DFT results

Pb (Fm-3m), (001) surface, 7.4 Å film by PBEsol (remark: doubtful) → density of electronic states g(E) within roughly 0.2 eV on either side of the Fermi level 0.808 states/eV per atom
calcium tin hafnium oxide (Ca2SnHfO6) (P4mm) by PBEsol → electron effective mass 0.42 m_e
(100)-oriented ordered In0.5Ga0.5P surface (Pmn2_1), film thickness 6.0 Å by HSE06@PBE → theoretical smallest direct gap 2.203 eV; vs experiment: bulk In0.5Ga0.5P (alloy, F-43m): band gap = 1.85 eV (direct)
WP (I41md), (110) surface, 5.7 Å film by PBEsol → surface energy 2.20 J m-2
HfMo2 (Fd-3m), Zn substituting for Mo, 1 in 16 by PBEsol → substitutional energy 0.65 eV
Cd2TeS (P-4m2), neutral S interstitial, 32-atom cell, from the pure elements by PBEsol → formation energy E_f 0.68 eV
(100)-oriented rutile SnO2 surface, film thickness 11.9 Å by r2SCAN → ionization energy 8.46 eV; vs experiment: SnO2 (rutile, P42/mnm): ionisation energy = 8.5 eV
intermetallic Li11Mg (P-6m2), neutral Li monovacancy (site 3 of 6), 48-atom supercell by PBEsol → mean outward relaxation of the nearest neighbours around the defect -0.020 angstrom, largest displacement of a host atom 0.096 angstrom
Cs2 F1 I1 (P4/mbm), Se-for-I substitution, 1 out of 8 by PBEsol → net magnetic moment of the simulation cell (spin only) 1 Bohr magnetons, highest spin moment of any atom 0.712 Bohr magnetons
(110)-oriented NaCl-type AgCl surface, film thickness 15.4 Å by HSE06@PBE → CBM depth below vacuum 4.23 eV; vs experiment: AgCl (Fm-3m): electron affinity = 3 eV
zirconium tantalum selenide (Zr3TaSe8) (P2/m), atomically thin sheet, 1-layer by PBE+D3(BJ) → formation enthalpy -1.08 eV/atom
tungsten molybdenum carbide (W2MoC3) (Cm) by PBE (remark: doubtful: it includes the strain energy of another functional's geometry) → formation enthalpy -0.21 eV/atom
intermetallic CdAl7 (P2/m) by MACE-MPA-0 (machine-learned potential) → isotropic shear modulus μ (Hill approximation) 19.95 GPa, Young's modulus E in the Hill approximation 55.02 GPa
ordered In0.5Ga0.5S0.5Se0.5 (P-6m2) by PBEsol+D3(BJ) → theoretical widest gap in the density of states around E_F 0.553 eV, theoretical energy separation between the highest filled and lowest empty states 0.553 eV
BiSbSTe2 (C2/m), (010) surface, 8.4 Å film by LDA → ionization energy 5.12 eV
CsRbSCl6 (F-43m), Se substituting for S, 1 in 4 by PBE+D3(BJ) (remark: doubtful: it includes the strain energy of another functional's geometry) → substitutional energy -1.01 eV
(110)-oriented intermetallic AlCu surface (P4/mmm), film thickness 7.9 Å by WC (remark: doubtful: it includes the strain energy of another functional's geometry) → surface energy 1.38 J m-2
ordered Ga0.5Al0.5P0.5Sb0.5 (R3m), neutral Al on the P site, 28-atom supercell by PBEsol → mean outward relaxation of the nearest neighbours around the defect 0.068 angstrom, largest displacement of a host atom 0.141 angstrom
intermetallic Ag6InSn (P4/mmm), Pb-for-In substitution, 1 out of 4 by PBE (remark: doubtful: it includes the strain energy of another functional's geometry) → substitutional energy 0.59 eV
ordered Be2Zn3Se1.5S0.5Te3 (Pm) by revPBE (remark: doubtful: it includes the strain energy of another functional's geometry) → ΔE_mix vs. Cm Be2Zn3Se2Te3 and Cm Be2Zn3S2Te3 5.255 meV atom⁻¹
Al1 O9 P3 (Cc) by PBE+D3 → harmonic average of the effective mass of holes over crystal directions 4.342 m_e
S1 Se1 W1 (C2/m), atomically thin sheet, layer count 3 by HSE06@PBE → theoretical electronic band gap 1.68 eV; vs experiment: S1 Se1 W1 (P3m1): optical gap = 1.89 eV (film, 1 layer, 4 K, reflectance contrast and photoluminescence)
(0001)-oriented α-Co surface (P6_3/mmc), film thickness 4.0 Å by LDA → work function Φ 3.83 eV; vs experiment: work function = 5.1 eV (hcp, (0001) face, 300 K, photoemission)
rubidium lanthanum chloride (RbLaCl4) (R-3m), (11-20) facet, film thickness 10.2 Å by PBE0@PBE (remark: doubtful) → theoretical electronic band gap 8.35 eV
NaNbO3 (R3c), (11-20) surface, 5.5 Å film by BLYP → CBM depth below vacuum 2.10 eV
hafnium gold copper silicide (Hf2AuCuSi4) (P-4m2) by PBEsol (remark: doubtful) → density of electronic states g(E) within roughly 0.4 eV on either side of the Fermi level 0.355 states/eV per atom
chromium manganese telluride (CrMnTe2) (R3m), (11-20) facet, film thickness 8.9 Å by PBEsol (remark: doubtful: it includes the strain energy of another functional's geometry) → surface energy 0.29 J m-2
ordered MoSeS0.5Te0.5, atomically thin sheet by PBE0@PBE (remark: doubtful) → ionization energy 5.46 eV
titanium zirconium niobium nitride (TiZrNbN3) (Fmm2) by rSCAN → theoretical electronic band gap 0.00 eV
(100)-oriented Ag1 I1 O4 surface (I-42m), film thickness 5.2 Å by PBE+D3 → CBM depth below vacuum 5.53 eV
tungsten molybdenum carbide (WMo6C7) (P-6m2) by PET-MAD-S 1.6 (machine-learned potential) → formation enthalpy -0.20 eV/atom
ordered NiGe0.5Si0.5 (Pmc2_1) by PBE → lattice parameter a 3.452 angstrom, unit-cell edge length b 5.729 angstrom, c 5.250 angstrom, density 6.976 g/cc, average nearest-neighbour interatomic distance 2.317 angstrom, shortest interatomic distance 2.291 angstrom